compound & space group & case & lab value & method & remark & result \\
\hline
Ti13Ni2 & P-1 & (110) surface, 8.3 Å film & - & DFT (r2SCAN) & - & density of states within about 0.2 eV of the Fermi energy 1.222 states/eV per atom \\
TiVGe & P4/nmm & - & - & DFT-PBEsol & - & density of states within about 0.2 eV of the Fermi energy 0.572 states/eV per atom \\
Sr$_{2}$TeBr$_{2}$ & P$\bar{3}$m1 & (11$\bar{2}$0)-oriented surface, 4.7 Å thick film & - & PET-MAD-S 1.6 (machine-learned potential) & - & surface energy γ 0.40 J m-2 \\
γ-gallium selenide & - & Cr-for-Ga substitution (site 1 of 2), substitution level 1/14 & undoped GaSe (R3m): band gap = 2.01 eV (295 K, photoluminescence peak) & DD-r²SCANH & doubtful: the moment doesn't fit the electron count, so bands are partly filled on this k-mesh & calculated largest gap near E$_{F}$ 0.712 eV; calculated energy separation between the highest filled and lowest empty states 0.000 eV; total magnetic moment per cell 3.25 μB; largest local spin magnetic moment μ$_{spin}$ 3.419 μB \\
Ca3Ag2 & P4/mbm & - & - & OFR2 & - & calculated bandgap energy 0.00 eV \\
Ru$_{3}$Pt$_{2}$ & I4/mmm & neutral antisite Ru on the Pt sublattice, 25-atom simulation cell & - & DFT (r2SCAN) & - & density of states within about 0.4 eV of the Fermi energy 0.995 states/eV per atom \\
Cu$_{4}$Al$_{3}$ & R$\bar{3}$ & neutral antisite Cu on the Al sublattice, 28-atom simulation cell & - & hybrid DFT (HSE06) & - & density of states within about 0.4 eV of the Fermi energy 0.149 states/eV per atom \\
RuCoCu & P-3m1 & - & - & DFT-PBEsol & - & frequency of the lowest Γ-point optical mode (negative values denote imaginary frequencies) 65.10 1/cm \\
Lu$_{3}$In$_{3}$Te$_{5}$Se & Cm & - & - & PET-OMAD-S (machine-learned potential) & - & G$_{Hill}$ 15.08 GPa; Young's modulus (Voigt–Reuss–Hill average) 38.86 GPa; maximum zone-centre phonon frequency ω$_{max}$ of the modelled cell 146.6 1/cm; enthalpy of mixing ΔH$_{mix}$ from the R3m end members LuInSe$_{2}$ and LuInTe$_{2}$ -0.217 meV atom⁻¹; Poisson's ratio ν$_{H}$ in the Hill approximation 0.288; speed of sound (longitudinal, polycrystalline) 2.637 km/s \\
Na$_{2}$Ta$_{2}$Se$_{3}$Te & Cm & - & - & DFT-PBEsol & doubtful & m$_{e}$* 0.46 mₑ \\
Ca$_{2}$LaTaO$_{6}$ & C2/m & - & - & r²SCAN+D3(BJ)-ATM & - & ΔE$_{f}$ -3.38 eV atom⁻¹ \\
RuAgF$_{6}$ & P$\bar{3}$1c & Co-for-Ru substitution, substitution level 1/6 & - & DFT (r2SCAN) & - & total magnetic moment per cell 17 μB; largest local spin magnetic moment μ$_{spin}$ 1.818 μB \\
CsBC2F8 & P21/m & (010) surface, 3.8 Å film & - & DFT-PBEsol & - & ionisation energy 6.97 eV \\
Cr$_{3}$Pd$_{2}$ & - & film with its surfaces parallel to the (110) planes, thickness ≈ 8 Å, Fe substituted for the outermost Cr & - & DFT-PBEsol & doubtful & work function Φ 4.87 eV \\
Y4Ag2InGa & R-3m & (11-20) surface, 10.2 Å film & - & DFT (r2SCAN) & - & density of states within about 0.2 eV of the Fermi energy 0.684 states/eV per atom \\
Ti$_{2}$TaNbC$_{4}$ & Pmmm & P-for-C substitution (next to 2 Ta and 4 Ti), substitution level 1/16 & - & DFT (r2SCAN) & - & lattice parameter a 3.141 angstrom; b 4.458 angstrom; unit-cell parameter c 6.285 angstrom; average distance from the dopant site to its 6 nearest neighbors 2.363 angstrom; ΔV$_{atom}$/V$_{atom}$ 2.869 % \\